DFT-r2SCAN predicts that ZnCuTiMg [F-43m, cubic] (+3% biaxial strain in the (110) plane) has a density of 5.313 g cm⁻³, a mean distance to the closest neighbouring atom of 2.689 Å, a minimum distance from Zn to its nearest neighbors of 2.697 Å, a longest Zn–neighbour distance in the first coordination sphere of 2.771 Å and a strain perpendicular to the (110) plane of -1.628 %.
DFT-r2SCAN gives Mo2VN3 [R32, rhombohedral] a density of 8.242 g cm⁻³, a mean distance to the closest neighbouring atom of 2.124 Å, a lattice parameter a of 4.892 Å, a unit-cell parameter c of 8.307 Å and an average distance from the Mo site to its 6 nearest neighbors of 2.144 Å.
DFT-r2SCAN gives RhAsTe [Pca2_1, orthorhombic] a density of 8.475 g cm⁻³, a mean distance to the closest neighbouring atom of 2.535 Å, a lattice parameter a of 6.204 Å, a b-axis lattice constant of 6.218 Å, a unit-cell parameter c of 6.206 Å and an average distance from the Te site to its 4 nearest neighbors of 2.653 Å. In experiments on RhAsTe (pyrite type, Pa-3), the density is 8.66 g/cm³ (298 K, X-ray density).
DFT-PBEsol gives GaSb3As4 [P-3m1, trigonal] a density of 6.654 g cm⁻³, a mean distance to the closest neighbouring atom of 2.819 Å, a lattice parameter a of 3.892 Å, a unit-cell parameter c of 13.97 Å and an average distance from the Sb site to its 6 nearest neighbors of 2.888 Å.
DFT-r2SCAN predicts that Zn2LaGe2 [P-3m1, trigonal] has a density of 6.277 g cm⁻³, a mean distance to the closest neighbouring atom of 2.649 Å, a lattice parameter a of 4.249 Å, a unit-cell parameter c of 7.021 Å and an average distance from the Zn site to its 4 nearest neighbors of 2.547 Å.
DFT-r2SCAN gives CdZnRh10 [I4/mmm, tetragonal] a density of 11.83 g cm⁻³, a mean distance to the closest neighbouring atom of 2.672 Å, a lattice parameter a of 3.842 Å, a unit-cell parameter c of 22.95 Å, an average bond length from Zn to its 12 closest atoms of 2.759 Å and an average bond length from Cd to its 12 closest atoms of 2.759 Å.
DFT-r2SCAN predicts that ZnNa2O2 [Ibam, orthorhombic] has a density of 3.644 g cm⁻³, a mean distance to the closest neighbouring atom of 2.100 Å, a lattice parameter a of 5.570 Å, a b-axis lattice constant of 8.873 Å, a unit-cell parameter c of 5.286 Å and an average distance from the Na site to its 10 nearest neighbors of 2.724 Å.
DFT-r2SCAN gives Zr2Mo3HfC2N4 [Amm2, orthorhombic] a density of 8.955 g cm⁻³, a mean distance to the closest neighbouring atom of 2.172 Å, a lattice parameter a of 4.495 Å, a b-axis lattice constant of 4.503 Å, a unit-cell parameter c of 13.36 Å and an average bond length from Hf to its 6 closest atoms of 2.231 Å.
DFT-PBEsol gives Mo2RhIr [Pmmm] a density of 14.02 g cm⁻³, a mean distance to the closest neighbouring atom of 2.722 Å, a lattice parameter a of 2.730 Å, a b-axis lattice constant of 3.873 Å, a unit-cell parameter c of 5.456 Å and an average distance from the Ir site to its 12 nearest neighbors of 2.730 Å.
DFT-r2SCAN predicts that CuIrWMo [F222, orthorhombic] has a density of 15.58 g cm⁻³, a mean distance to the closest neighbouring atom of 2.639 Å, an average bond length from W to its 12 closest atoms of 2.727 Å and an average bond length from Mo to its 12 closest atoms of 2.727 Å.
DFT-r2SCAN gives CsCl-type AlRu (+0.5% biaxial strain in the (110) plane) a density of 7.969 g cm⁻³, a mean distance to the closest neighbouring atom of 2.581 Å, a minimum distance from Al to its nearest neighbors of 2.581 Å, a longest Al–neighbour distance in the first coordination sphere of 2.595 Å and a strain perpendicular to the (110) plane of -0.350 %. In experiments on unstrained AlRu (B2, Pm-3m), the density is 7.95 g/cm³.
DFT-r2SCAN predicts that Zn3Mg3S2Se4 [Cm, monoclinic] has a density of 3.855 g cm⁻³, a mean distance to the closest neighbouring atom of 2.428 Å, a lattice parameter a of 17.62 Å, a b-axis lattice constant of 4.033 Å, a unit-cell parameter c of 8.085 Å and a β (conventional cell) of 103.3 °.
DFT-HSE06 gives CdAg2GeS2Te2 [C2, monoclinic] a density of 5.457 g cm⁻³, a mean distance to the closest neighbouring atom of 2.459 Å, a lattice parameter a of 13.52 Å, a b-axis lattice constant of 5.977 Å, a unit-cell parameter c of 5.963 Å and a β (conventional cell) of 114.6 °.
DFT-r2SCAN gives NaLuTe2 [R-3m] a density of 6.137 g cm⁻³, a mean distance to the closest neighbouring atom of 3.088 Å, a lattice parameter a of 4.351 Å, a unit-cell parameter c of 22.44 Å and an average distance from the Lu site to its 6 nearest neighbors of 3.043 Å.
DFT-r2SCAN predicts that Ta2GeB [P6_3/mmc, hexagonal] has a density of 12.60 g cm⁻³, a mean distance to the closest neighbouring atom of 2.368 Å, a lattice parameter a of 3.285 Å, a unit-cell parameter c of 12.57 Å and an average distance from the Ge site to its 12 nearest neighbors of 2.990 Å.
DFT-r2SCAN predicts that ZrSnO4 [Cmmm] has a density of 6.037 g cm⁻³, a mean distance to the closest neighbouring atom of 2.077 Å, a lattice parameter a of 6.804 Å, a b-axis lattice constant of 6.872 Å, a unit-cell parameter c of 3.223 Å and an average distance from the Zr site to its 6 nearest neighbors of 2.099 Å.
DFT-r2SCAN gives MgS [P6_3mc, hexagonal] a density of 2.062 g cm⁻³, a mean distance to the closest neighbouring atom of 2.451 Å, a lattice parameter a of 4.009 Å, a unit-cell parameter c of 26.08 Å and an average distance from the Mg site to its 4 nearest neighbors of 2.452 Å. Experimentally, MgS (cubic, Fm-3m) has a density of 2.68 g/cm³ (theoretical density).
DFT-r2SCAN gives AlGaLu3N5 [I4mm, tetragonal] a density of 9.624 g cm⁻³, a mean distance to the closest neighbouring atom of 2.145 Å, a lattice parameter a of 3.238 Å, a unit-cell parameter c of 22.76 Å and an average distance from the Lu site to its 6 nearest neighbors of 2.301 Å.
DFT-r2SCAN gives OsSrK2O6 [Fm-3m, cubic] a density of 4.794 g cm⁻³, a mean distance to the closest neighbouring atom of 2.143 Å, a lattice parameter a of 8.556 Å and an average distance from the K site to its 12 nearest neighbors of 3.039 Å.
DFT-r2SCAN predicts that OsMn5V4 [Cmmm, orthorhombic] (remark: doubtful) has a density of 8.015 g cm⁻³, a mean distance to the closest neighbouring atom of 2.568 Å, a lattice parameter a of 4.307 Å, a b-axis lattice constant of 14.94 Å, a unit-cell parameter c of 4.306 Å and an average bond length from Mn to its 8 closest atoms of 2.646 Å.
DFT-r2SCAN gives InZn2Nb3 [P4/mmm, tetragonal] a density of 8.521 g cm⁻³, a mean distance to the closest neighbouring atom of 2.817 Å, a lattice parameter a of 2.891 Å, a unit-cell parameter c of 12.22 Å and an average distance from the Nb site to its 12 nearest neighbors of 2.889 Å.
DFT-PBEsol predicts that PbSnGe2 [P-4m2, tetragonal] has a density of 6.509 g cm⁻³, a mean distance to the closest neighbouring atom of 2.679 Å, a lattice parameter a of 4.396 Å, a unit-cell parameter c of 6.220 Å and an average distance from the Pb site to its 4 nearest neighbors of 2.720 Å.
DFT-r2SCAN predicts that CuPd4Si3 [P4/mmm, tetragonal] has a density of 8.687 g cm⁻³, a mean distance to the closest neighbouring atom of 2.550 Å, a lattice parameter a of 3.040 Å, a unit-cell parameter c of 11.86 Å and a first-shell ⟨d⟩ at the Si site of 2.736 Å.
DFT-r2SCAN gives T′-La2PdO4 [I4/mmm] a density of 7.157 g cm⁻³, a mean distance to the closest neighbouring atom of 2.235 Å, a lattice parameter a of 4.065 Å, a unit-cell parameter c of 12.59 Å and an average distance from the Pd site to its 4 nearest neighbors of 2.033 Å. Measurements on it find a density of 7.177 g/cm³ (powder, X-ray) and a = 4.055, c = 12.62 Å (diffraction).
DFT-r2SCAN predicts that Ta2TiC3 [Immm, orthorhombic] has a density of 11.42 g cm⁻³, a mean distance to the closest neighbouring atom of 2.198 Å, a lattice parameter a of 3.128 Å, a b-axis lattice constant of 4.421 Å, a unit-cell parameter c of 9.377 Å and an average distance from the Ti site to its 6 nearest neighbors of 2.202 Å.
r²SCAN+D3(BJ) predicts that Ti4SnGeAs2Te4 [I-42m] has a density of 7.185 g cm⁻³, a mean distance to the closest neighbouring atom of 2.785 Å, a lattice parameter a of 5.459 Å, a unit-cell parameter c of 16.18 Å, an average bond length from Ge to its 8 closest atoms of 2.731 Å and an average bond length from Sn to its 8 closest atoms of 2.784 Å.
DFT-r2SCAN predicts that HfNb5 [C2/m, monoclinic] has a density of 9.534 g cm⁻³, a mean distance to the closest neighbouring atom of 2.819 Å, a lattice parameter a of 10.38 Å, a b-axis lattice constant of 3.348 Å, a unit-cell parameter c of 6.719 Å and a β (conventional cell) of 106.5 °.
DFT-r2SCAN predicts that HfNH [F-43m, cubic] has a density of 10.66 g cm⁻³, a mean distance to the closest neighbouring atom of 2.139 Å, a lattice parameter a of 4.940 Å and an average distance from the Hf site to its 8 nearest neighbors of 2.139 Å.
DFT-r2SCAN predicts that Zn3LiPt2Zr3 [P-62m, hexagonal] has a density of 9.286 g cm⁻³, a mean distance to the closest neighbouring atom of 2.646 Å, a lattice parameter a of 7.217 Å, a unit-cell parameter c of 3.436 Å and an average distance from the Li site to its 9 nearest neighbors of 2.667 Å.
DFT-r2SCAN predicts that Al4P2AsSb [R3m] has a density of 3.284 g cm⁻³, a mean distance to the closest neighbouring atom of 2.423 Å, a lattice parameter a of 4.027 Å, a unit-cell parameter c of 39.60 Å and an average distance from the Al site to its 4 nearest neighbors of 2.472 Å.
r²SCAN+D3(BJ) gives InAl3TeSe3 [Cm] a density of 4.199 g cm⁻³, a mean distance to the closest neighbouring atom of 2.500 Å, a lattice parameter a of 17.20 Å, a b-axis lattice constant of 3.875 Å, a unit-cell parameter c of 6.708 Å and a β (conventional cell) of 97.69 °.
DFT-r2SCAN gives ZnY6GeN8 [P-42m, tetragonal] a density of 4.939 g cm⁻³, a mean distance to the closest neighbouring atom of 2.117 Å, a lattice parameter a of 5.106 Å, a unit-cell parameter c of 10.10 Å and an average distance from the Y site to its 4 nearest neighbors of 2.260 Å.